Experiment gives ZrO2 (tetragonal, P42/nmc) a smallest direct gap of 5.87 eV (film, nanostructure, 5 nm layers in Al2O3 nanolaminate, Al2O3 absorption subtracted, optical transmission and reflection). tetragonal zirconium(IV) oxide (+3% [110] uniaxial strain, lateral dimensions fixed) was studied in GW (G₀W₀@PBE), where its theoretical direct band gap equals 5.337 eV.
When unstrained Nb2O5 (orthorhombic, Pbam) is measured, the band gap is 3.5 eV. Within GGA-PBE, R-Nb2O5 (C2/m) (+2% biaxial strain in the (001) plane, other dimensions held) (remark: doubtful: the pseudopotential, basis or grid may have caused an error) is found to have a theoretical direct band gap of 2.828 eV.
As measured, MgZnO2 (alloy, P63mc) has a band gap of 4.5 eV (film). MgZnO2 (Cm) was studied in GGA-PBEsol, where its theoretical direct band gap equals 1.879 eV.
BaPbZr2O6 (P4/mmm, No. 123) was studied in GGA-PBE, where its theoretical direct band gap equals 3.376 eV.
GeSb2Se2Te2 (R3m, No. 160) was studied in r²SCAN (remark: doubtful: the gap is so narrow that the bands may be crossed or inverted), where its theoretical direct band gap equals 0.106 eV.
SnWS4 (P-6m2) was studied in HSE (remark: doubtful: the step to a band edge, which was taken from another method's bands, may not hold here), where its theoretical direct band gap equals 1.750 eV.
In the lab, SnO2 (P42/mnm) shows a band gap of 3.6 eV (300 K, optical). rutile tin(IV) oxide was studied in HSE, where its theoretical direct band gap equals 2.827 eV.
TaVO5 (P2_1/m, No. 11) (biaxial ε∥ = +2.4%, (001) plane) was studied in HSE, where its theoretical direct band gap equals 3.261 eV.